BEEF-vdW gives alpha-dysprosium a unit-cell edge length a of 3.611 angstrom and a c of 5.628 angstrom. When it is measured, a = 3.591, c = 5.65 Å (hcp (α), 297 K).
r²SCAN0 predicts that Ga2EuSe4 [Fddd, no. 70] has a unit-cell edge length a of 12.774 angstrom, a length of lattice vector b of 21.417 angstrom and a c of 21.792 angstrom. Experiment gives Ga2EuSe4 (Fddd) a = 12.736, b = 21.336, c = 21.579 Å (diffraction, on the paper's own axes).
r²SCAN+D3 predicts that hexagonal lanthanum(III) oxide [P-3m1, no. 164] has a unit-cell edge length a of 3.928 angstrom and a c of 6.084 angstrom. Measurements on it find a = 3.94, c = 6.14 Å (D5_2 type).
r²SCAN predicts that AgAsSe2 [R-3m, no. 166] has a unit-cell edge length a of 3.891 angstrom and a c of 19.621 angstrom. As measured, it has a = 3.915, c = 20.376 Å (diffraction).
rev-vdW-DF2 predicts that antifluorite diberyllium boride has a unit-cell edge length a of 4.564 angstrom. Experiment gives it a = 4.67 Å (cubic).
rVV10 predicts that Pb3BiP3O12 [Cc, no. 9] has a unit-cell edge length a of 10.492 angstrom, a length of lattice vector b of 14.802 angstrom, a c of 9.083 angstrom and a β of 125.17 degrees.
HSE06 gives orthorhombic YFeO3 [Pnma] a unit-cell edge length a of 5.582 angstrom, a length of lattice vector b of 7.609 angstrom and a c of 5.273 angstrom. Experimentally, it has a = 5.591, b = 7.605, c = 5.283 Å (orthorhombic perovskite, 300 K, Pnma setting, powder XRD, on the paper's own axes).
r²SCAN0 predicts that SnNb2O6 [C2/c] has a unit-cell edge length a of 17.049 angstrom, a length of lattice vector b of 4.859 angstrom, a c of 5.551 angstrom and a β of 91.29 degrees. As measured, SnNb2O6 (C2/c) has a = 17.12 Å (film, 20 nm, X-ray diffraction, on the paper's own axes).
r²SCANh predicts that rock-salt titanium(IV) carbide has a unit-cell edge length a of 4.318 angstrom. Experimentally, TiC (Fm-3m) has a = 4.328 Å (rock-salt (B1), diffraction database reference).
r²SCAN-L gives AlN [F-43m] a unit-cell edge length a of 4.366 angstrom. Experiment gives AlN (F-43m) a = 4.365 Å (zincblende (B3), X-ray powder diffraction).
LDA gives RbSb [P212121, no. 19] a unit-cell edge length a of 7.056 angstrom, a length of lattice vector b of 7.132 angstrom and a c of 12.455 angstrom. In experiments on it, a = 7.315, b = 7.197, c = 12.815 Å (on the paper's own axes).
r²SCAN+rVV10 gives CrB-type yttrium monosilicide a unit-cell edge length a of 4.276 angstrom, a length of lattice vector b of 10.535 angstrom and a c of 3.832 angstrom. In experiments on YSi (Cmcm), a = 4.26, b = 10.53, c = 3.83 Å (orthorhombic Cmcm, 300 K, powder XRD, on the paper's own axes).
BEEF-vdW predicts that α-ditantalum carbide [P-3m1, no. 164] has a unit-cell edge length a of 3.120 angstrom and a c of 4.962 angstrom. In experiments on Ta2C (P-3m1), a = 3.1, c = 4.94 Å (CdI2 type (C6)).
AM05 gives InPd [Pm-3m, no. 221] a unit-cell edge length a of 3.243 angstrom. When it is measured, a = 3.249 Å (B2).
LAK predicts that SrZrO3 [Pnma] has a unit-cell edge length a of 5.887 angstrom, a length of lattice vector b of 8.271 angstrom and a c of 5.839 angstrom. Experimentally, SrZrO3 (Pnma) has a = 5.804, b = 8.213, c = 5.808 Å (powder X-ray diffraction, on the paper's own axes).
BLYP gives jalpaite CuAg3S2 (remark: it relaxed far from the starting structure) a unit-cell edge length a of 10.054 angstrom and a c of 11.065 angstrom. In experiments on CuAg3S2 (I41/amd), a = 8.663, c = 11.743 Å (jalpaite).
LDA predicts that Na2ZnGe2Se6 [I4/mcm] has a unit-cell edge length a of 7.566 angstrom and a c of 18.381 angstrom. Experiment gives it a = 7.757, c = 18.734 Å (293 K, diffraction).
revTPSS gives In2Zn3S6 [P3m1, no. 156] a unit-cell edge length a of 3.883 angstrom and a c of 18.249 angstrom. When it is measured, a = 3.87, c = 18.9 Å (X-ray diffraction).
r²SCANh gives L21 SnVFe2 a unit-cell edge length a of 6.074 angstrom. In experiments on it, a = 5.959 Å (diffraction).
SCAN predicts that Pd [Fm-3m] has a unit-cell edge length a of 3.899 angstrom. Measurements on Pd (Fm-3m) find a = 3.89 Å (fcc).
BLYP predicts that tetragonal dimanganese antimonide has a unit-cell edge length a of 4.027 angstrom and a c of 6.591 angstrom. As measured, Mn2Sb (P4/nmm) has a = 4.078, c = 6.557 Å (Cu2Sb type).
HSE06 predicts that erbium ferrite orthoferrite has a unit-cell edge length a of 5.558 angstrom, a length of lattice vector b of 7.578 angstrom and a c of 5.228 angstrom. Measurements on it find a = 5.582, b = 7.591, c = 5.263 Å (diffraction, on the paper's own axes).
r²SCAN+D4 gives dodecacalcium hepta-aluminate [I-4, no. 82] a unit-cell edge length a of 11.974 angstrom and a c of 11.877 angstrom.
r²SCAN+D3 gives zircon-type cerium(III) vanadate a unit-cell edge length a of 7.359 angstrom and a c of 6.454 angstrom. In the lab, CeVO4 (I41/amd) shows a = 7.399, c = 6.482 Å (zircon, powder XRD).
AM05 gives diberyllium carbide [Fm-3m, no. 225] a unit-cell edge length a of 4.313 angstrom. As measured, it has a = 4.342 Å (fluorite type).
optB88-vdW predicts that AlB2-type terbium diboride has a unit-cell edge length a of 3.300 angstrom and a c of 3.912 angstrom. When TbB2 (P6/mmm) is measured, a = 3.28, c = 3.86 Å (hexagonal).
PBE0 predicts that chalcopyrite AGS has a unit-cell edge length a of 5.766 angstrom and a c of 10.441 angstrom. Experimentally, AgGaS2 (I-42d) has a = 5.755, c = 10.28 Å (chalcopyrite, 298 K).
optB88-vdW gives dipotassium magnesium dicarbonate [R-3m, no. 166] a unit-cell edge length a of 5.178 angstrom and a c of 17.085 angstrom. In experiments on it, a = 5.154, c = 17.288 Å (single crystal, synchrotron single-crystal XRD).
vdW-DF-cx predicts that gold monoselenide [C2/m, no. 12] has a unit-cell edge length a of 7.815 angstrom, a length of lattice vector b of 3.741 angstrom, a c of 6.432 angstrom and a β of 108.89 degrees. When it is measured, a = 8.355, b = 3.663, c = 6.262 Å (X-ray diffraction, on the paper's own axes).
rev-vdW-DF2 predicts that La3Te4 [I-43d, no. 220] has a unit-cell edge length a of 9.623 angstrom. When it is measured, a = 9.626 Å (cubic Th3P4 type, 300 K, powder XRD Rietveld).
OFR2 predicts that beryllium [P63/mmc, no. 194] has a unit-cell edge length a of 2.269 angstrom and a c of 3.572 angstrom. When it is measured, a = 2.27, c = 3.59 Å (hexagonal).
vdW-DF-cx gives alpha-Zn3P2 [P42/nmc] a unit-cell edge length a of 8.025 angstrom and a c of 11.278 angstrom. When it is measured, a = 8.097, c = 11.45 Å (tetragonal).